DFT results

Crystal  Symmetry  Case  Functional  Remark  Cell volume per atom [Å³/atom]  expt.
Al4Ga4Se7S  P3m1, trigonal  under an applied pressure of 3 GPa  rVV10  -  23.4  -
rock-salt CdTe  Fm-3m  +0.75% biaxial strain in the (111) plane  LAK  -  30.6  unstrained CdTe (F-43m): volume = 34.01 Å³/atom (diffraction)
Co6Fe5Mn  Cmmm, orthorhombic  -  DFT (PBEsol)  doubtful  10.5  -
Y4Sr3O9  R3, rhombohedral  -  DFT (r2SCAN)  -  16.2  -
Ca3RhCu  P21/m  -0.8% biaxial strain in the (100) plane  DFT (r2SCAN)  -  24.5  -
BeCuGaS3  Cc  -  DFT (r2SCAN)  -  17.1  -
ZrCo2Si2  I4/mmm, tetragonal  -1.5% equibiaxial strain in (100)  MACE-MPA-0 (machine-learned potential)  -  13.3  -
Si5GeSn4  R3m, rhombohedral  +1% equibiaxial strain in (10-10)  DFT (r2SCAN)  -  26.3  -